- cubic perovskite lithium barium fluoride, +3% shear strain between [110] and [001]: DFT-PBEsol (remark: without LO-TO splitting) maximum zone-center phonon frequency (no LO-TO splitting) 401 1/cm
- PbSiAs2 (R3m), +1.5% biaxial strain in the (0001) plane: revPBE+D3(BJ) computed energy band gap 0.00 eV
- In5AlP6 (P-4m2), at 3 GPa: vdW-DF (remark: doubtful: the result may owe much to the strain of another method's geometry) electron band mass 0.12 m_0
- PbCdSSe (R3m), at 4 GPa: DFT-PBEsol (remark: without LO-TO splitting) maximum zone-center phonon frequency (no LO-TO splitting) 220 1/cm
- SrMn3Ir4O12 (Im-3): PBE+U magnetic moment per atom 0.55 μB per atom
- Sc2MnSiN4 (P-6m2): DFT (LDA) magnetic moment per atom 0.55 μB per atom
- TiNbVN3 (Imm2): SevenNet-l3i5 (machine-learned potential) volume 9.8 A^3/atom
- α-tin (Fd-3m), +1.6% uniaxial strain along [001], other dimensions held: PBE+D3(BJ) DOS within ~0.2 eV of EF 0.072 states/eV per atom, strain energy 1.606 meV atom⁻¹, uniaxial tensile stress (negative in compression) 0.859 GPa
- TiFeCoCu (P4mm): DFT (r2SCAN) (remark: doubtful) DOS within ~0.2 eV of EF 0.675 states/eV per atom, mean Fermi speed 2.459 10⁵ m/s, spin polarization P close to the Fermi level -40.38 %, maximum site-projected spin moment 2.438 μ_B
- ZrNbN2 (P4/mmm), +1% biaxial strain in the (001) plane: DFT-PBE DOS within ~0.2 eV of EF 0.468 states/eV per atom, strain energy 4.043 meV atom⁻¹, ⟨σ∥⟩ (tension positive) 5.739 GPa
- hexagonal copper(II) selenide, +2% uniaxial strain along [0001], other dimensions held: PBE+D4 DOS within ~0.4 eV of EF 0.333 states/eV per atom
- TiS (titanium monosulfide) (P6_3/mmc), -1% uniaxial strain along [0001]: DFT-PBE volume 14.8 A^3/atom; vs lab value: unstrained TiS (P63/mmc): volume = 15.18 Å³/atom (diffraction)